DFT results

1. Mg1 Na1 Sb1 [P4/nmm]: PBEsol volume 27 Å³ per atom [measured: volume 27.57 Å³/atom (diffraction)]
2. Cd1 Hg2 Mg1 Te4 [P-42m]: r2SCAN volume 35 Å³ per atom
3. Al1 As1 Ga2 P2 [P-3m1], at 1.5 GPa: r2SCAN volume 17 Å³ per atom
4. Co1 Ge1 Ir1 Ti1 [I-4m2], uniaxial strain ε = +2% along [001]: r²SCAN+rVV10 volume 13 Å³ per atom
5. N1 P1 S1 [P3₂]: PBEsol volume 16 Å³ per atom
6. Ga1 In1 S1 Se2 [Cc]: PBEsol volume 30 Å³ per atom
7. PdAu2In [Fm-3m]: PET-OMAD-S (machine-learned potential) volume 17 Å³ per atom
8. ScRhH6 [R-3m]: revTPSS volume 7 Å³ per atom
9. Sn [Cmcm]: r2SCAN volume 38 Å³ per atom [measured: Sn (I41/amd): volume 27.06 Å³/atom (298 K, diffraction)]
10. Ag1 Cr1 Ni2 [P4/mmm], at 5 GPa: HSE06 volume 12 Å³ per atom
11. TaW [Cmmm]: PBEsol volume 17 Å³ per atom
12. As5 Ga1 Sb4 [Cm]: HISS volume 35 Å³ per atom
13. C1 Si6 Sn1 [P3m1]: LDA volume 19 Å³ per atom
14. Sc1 Se2 Y1 [P4/mmm]: MS-B86bl volume 23 Å³ per atom
15. Zr3Cu2 [I4/mmm]: r²SCAN+SOC volume 18 Å³ per atom
16. Zr2TaIn [P4/mmm]: r2SCAN volume 21 Å³ per atom